When SnRhU (P-62m) is measured, the ordered moment is 2.1 μB (for U, neutron scattering). DFT-r2SCAN gives SnRhU in P-62m a DOS within ~0.4 eV of EF of 0.875 states/eV per atom, a spin polarization P close to the Fermi level of 65.15 % and a maximum local spin moment of 2.252 μB.
r2SCAN-L gives Al4Ni2PtRu in P4/mmm a DOS within ~0.4 eV of EF of 0.388 states/eV per atom.
DFT-PBEsol predicts that a (110)-cut slab of InZn2Mg3 (about 9 Å thick (on the ordered crystal's own axes), with Ca for the outermost Mg) has a work function of 3.13 eV.
HISS gives Au2LaCa2 in P4/mbm (remark: doubtful) a DOS within ~0.2 eV of EF of 0.461 states/eV per atom.